DFT results

With RPBE, we obtain for Ga2AlAs3 (space group P3m1) an atomic volume of 24.7 A^3/atom. Calculations on HfCSi (space group Fdd2) (at 1.5 GPa) with optB88-vdW yield an atomic volume of 13.8 A^3/atom. With rigid-ion Morse (force field), we obtain for Sr2TiSnO6 (space group Pmm2) (remark: doubtful) an atomic volume of 12.8 A^3/atom. Calculations on InAlPAs (space group P3m1) with PBEsol yield an atomic volume of 24.0 A^3/atom. Calculations on B11 TiCu with PBEsol yield an atomic volume of 13.8 A^3/atom. Experimentally, TiCu (P4/nmm) has a volume of 14.22 Å³/atom (diffraction). With PBEsol, we obtain for Nb2PtPdSi2 (space group Pmn2_1) (+3% biaxial strain in the (001) plane) an atomic volume of 15.4 A^3/atom. Calculations on KNbF3 (space group Pm-3m) (at 12 GPa) with vdW-DF-cx yield an atomic volume of 14.0 A^3/atom. Calculations on Fe2CoNi (space group Fm-3m) (at 3 GPa) with SevenNet-l3i5 (machine-learned potential) yield an atomic volume of 10.6 A^3/atom. Calculations on NaGaTe2 (space group I4/mcm) with PET-OMAD-S+D3(BJ) (machine-learned potential) yield an atomic volume of 25.4 A^3/atom. Calculations on Na3Mg3FeGe4 (space group P6_3mc) with PBE yield an atomic volume of 21.9 A^3/atom. Calculations on Ta3VN4O4 (space group Cm) (-3% uniaxial strain along [010]) with PBEsol yield an atomic volume of 12.7 A^3/atom. With optB88-vdW, we obtain for W2SSe3 (space group P2/m) (+2% biaxial strain in the (001) plane) an atomic volume of 21.4 A^3/atom. With SevenNet-0 (machine-learned potential), we obtain for BaSrO2 (space group Imma) (C2/m order) an atomic volume of 19.9 A^3/atom. Calculations on LaCr2P2 (space group Pmmn) with PBE yield an atomic volume of 17.8 A^3/atom. With PBEsol, we obtain for Lu4CoSn8 (space group Pmm2) (+0.5% biaxial strain in the (001) plane) an atomic volume of 23.3 A^3/atom. Calculations on PbTiO3 (space group Pm-3m) (at 5 GPa) with SevenNet-l3i5 (machine-learned potential) yield an atomic volume of 12.2 A^3/atom. As measured, PbTiO3 (P4mm) at ambient pressure has a volume of 12.62 Å³/atom (298 K, diffraction).